Computed values

beta1-Ni3Si, neutral Si vacancy, 32-site supercell / DFT (PBEsol) / cell spin magnetic moment: 2.555 μB / maximum local spin moment: 0.133 μB
Al2CoNi(100) (Pmma), slab thickness = 6.1 Å / MEAM (force field) / E_surf: 1.69 J m⁻²
Li2N2Sn (P-3m1), neutral Li vacancy, 45-site supercell / DFT (PBE) / computed widest gap in the density of states around EF: 2.113 eV / computed HOMO-LUMO gap: 0.000 eV
ordered Ta0.5Nb0.5N(100) (Imm2), slab thickness = 5.8 Å / DFT (PBE) (remark: doubtful: it includes the strain energy of another functional's geometry) / E_surf: 3.16 J m⁻²
MoS2Se2W (P-6m2), vanadium atom occupying a W lattice site, site fraction 1/4 / rev-vdW-DF2 / computed widest gap in the density of states around EF: 0.643 eV / computed HOMO-LUMO gap: 0.000 eV [measured: MoS2Se2W (alloy, P63/mmc): optical gap = 1.74 eV (nanostructure, UV-Vis absorbance)]
RbMo3Te3 (P63/m), (0001) surface, 4.6 Å film / DFT (PBEsol) / ionisation energy: 4.50 eV
Pt3Se10Ti2 (P-3m1), neutral Pt on the Ti site, pure-element reservoirs, 45-atom supercell / PET-MAD-S 1.6 (machine-learned potential) (remark: doubtful: it includes the strain energy of another functional's geometry) / formation enthalpy: 3.24 eV
Cu4Zn (I4/m) / DFT (PBEsol) / density of electronic states g(E) within roughly 0.2 eV on either side of the Fermi level: 0.295 states/eV per atom
NiPd(100) (C2/m), slab thickness = 17.1 Å / DFT-LDA / E_vac − EF: 5.34 eV
InN4Sc2Y (I-4m2), neutral Sc vacancy (site 1 of 2), -0.75% biaxial (001) strain, 40-atom supercell, elemental reference states / DFT (PBEsol) / formation enthalpy: 8.77 eV
CaMg2, (10-10)-cut slab, ca. 11 Å thick / DFT (PBEsol) (remark: doubtful) / density of electronic states g(E) within roughly 0.2 eV on either side of the Fermi level: 0.842 states/eV per atom
antimonselite (Sb2Se3), two-dimensional structure, 2-layer stack / rev-vdW-DF2 / electron affinity: 4.50 eV [measured: Sb2Se3 (Pnma): electron affinity = 4.15 eV]
Na3NO3 (I4cm) / DFT (PBEsol) / a-axis lattice constant: 6.360 angstrom / c lattice constant: 9.110 angstrom
Bi2Hf4KNaO12 (Pmm2) / DFT (PBE) / effective mass of electrons: 0.51 m0
zinc-blende GaAs (F-43m), neutral H interstitial, 32-atom cell / HSE06 hybrid DFT (remark: doubtful: a missing or small moment may come from starting with too little spin, or none) / computed widest gap in the density of states around EF: 1.018 eV [measured: undoped GaAs (F-43m): band gap = 1.5 eV (300 K)]
BaO6SrTi2 (I4mm) / WC / atomic volume: 12.3 Å³/atom